Calculated properties

PBE gives ordered MnSe0.75S0.25 (R3m) a computed minimum direct band gap of 1.41 eV.
r2SCAN gives MnRhSb (P4/nmm) a volume of 18.4 Å^3/atom. When MnRhSb (F-43m) is measured, the volume is 19.34 Å³/atom (diffraction).
r2SCAN gives RbSbSiO5 (Immm) a volume of 15.0 Å^3/atom.
r2SCAN gives RbClO4 (C2/m) a heat of formation of -0.71 eV atom⁻¹. In experiments on RbClO4 (Pnma), the formation enthalpy is -104.5 kcal/mol (298 K).
PBE gives DyNiB4 (Cmmm) (remark: 4f moments left out) a magnetic moment per atom of 0.00 μB/atom.
r²SCAN+U gives Mn3O4 (Cmmm) a maximum local magnetic moment of 4.23 Bohr magnetons. In the lab, Mn3O4 (hausmannite, I41/amd) shows an ordered moment of 3.78 μB (for Mn, 29 K, tetrahedral A site).
r2SCAN gives Rh16Sn6Si7 (Fm-3m) a heat of formation of -0.53 eV atom⁻¹.
r2SCAN gives Mn5FeSi2 (P4/mmm) (remark: the magnetic order is undecided) a maximum local magnetic moment of 3.50 Bohr magnetons, a saturation magnetic polarisation J_s of 1.02 T, a magnitude of the spin polarisation P at the Fermi energy of 3 % and a min(E_non-FM) − E_FM of -83 meV per magnetic atom.